Within HSEsol, monoclinic neodymium(III) phosphate (space group P2₁/c) is found to have a high-frequency dielectric constant of 3.22. Within r2SCAN, gamma-copper monoiodide (space group F4̄3m) (geometry optimized at the r²SCAN+rVV10 level) is found to have a high-frequency dielectric constant of 5.76. Measurements on CuI (F-43m) find an electronic permittivity of 5.5 (optical dielectric constant). perovskite rubidium trifluoromanganate (space group Pm3̄m) (r2SCAN-optimized structure) was studied in HSE06 (remark: on the structure from r²SCAN), where its high-frequency dielectric constant equals 2.26. Experiment gives it an electronic permittivity of 2.09 (single crystal, infrared reflectivity at room temperature). Within BLYP, BaSO4 (space group Pnma) is found to have a high-frequency dielectric constant of 2.73. Within PBE, orthorhombic ZnEr₂BaO₅ (space group Pnma) is found to have a high-frequency dielectric constant of 4.52. Within HSEsol, cubic strontium titanium trioxide is found to have a high-frequency dielectric constant of 5.10. Measurements on SrTiO3 (Pm-3m) find an electronic permittivity of 5.8 (powder, infrared reflectivity fit). rutile titanium(IV) oxide (space group P4₂/mnm) was studied in HSE06+D3, where its high-frequency dielectric constant equals 6.01. As measured, it has an electronic permittivity of 6.34 (average over crystal directions). Within r2SCAN, rutile magnesium difluoride (space group P4₂/mnm) (geometry optimized at the r²SCAN+rVV10 level) is found to have a high-frequency dielectric constant of 1.95. In the lab, it shows an electronic permittivity of 1.91 (rutile). Within r²SCANh, B2 caesium bromide is found to have a high-frequency dielectric constant of 2.82. In the lab, it shows an electronic permittivity of 2.78 (CsCl structure, 290 K). Within r2SCAN, diamond cubic Si (space group Fd-3m) (on the r2SCAN+D4 structure) is found to have a high-frequency dielectric constant of 11.7. Experimentally, Si (Fd-3m) has an electronic permittivity of 12 (rounded value). Sr2YTaO6 (space group P21/c) was studied in HSE06, where its high-frequency dielectric constant equals 3.84. zinc aluminate spinel (space group Fd3̄m) was studied in r²SCAN+D3, where its high-frequency dielectric constant equals 3.22. kyawthuite (bismuth antimonate) was studied in revPBE+D3, where its high-frequency dielectric constant equals 5.62. Within HSE06, monoclinic nickel tungsten oxide (space group P2/c) (at the r2SCAN-D3 optimized geometry) (remark: on the structure from r²SCAN+D3) is found to have a high-frequency dielectric constant of 5.00. Within PBE0, hexagonal ZnBa₃Sb₂O₉ (space group P6₃/mmc) is found to have a high-frequency dielectric constant of 3.73. Within r2SCAN, BaTm2ZnO5 (space group Pnma) is found to have a high-frequency dielectric constant of 4.18. Within revPBE, Al2Mo3O12 (space group P21/c) is found to have a high-frequency dielectric constant of 3.07. cubic rubidium cobalt trifluoride (space group Pm3̄m) was studied in BLYP, where its high-frequency dielectric constant equals 3.04. In experiments on it, the electronic permittivity is 2.18 (infrared reflectivity fit). orthorhombic indium monoiodide (space group Cmcm) was studied in B3LYP (remark: it relaxed far from the starting structure), where its high-frequency dielectric constant equals 3.24. When it is measured, the electronic permittivity is 7.7. Within B3LYP, CaSnSiO5 (space group C2/c) is found to have a high-frequency dielectric constant of 3.10. Within r²SCANh, monoclinic dipotassium trimolybdate (space group C2/c) is found to have a high-frequency dielectric constant of 3.04. scheelite-type potassium metaperiodate was studied in B3LYP, where its high-frequency dielectric constant equals 2.46. spinel cadmium thioindate was studied in HSEsol, where its high-frequency dielectric constant equals 6.17. Experiment gives CdIn2S4 (Fd-3m) an electronic permittivity of 6.5. cubic sodium wolframate (space group Fd3̄m) was studied in HSEsol, where its high-frequency dielectric constant equals 2.68.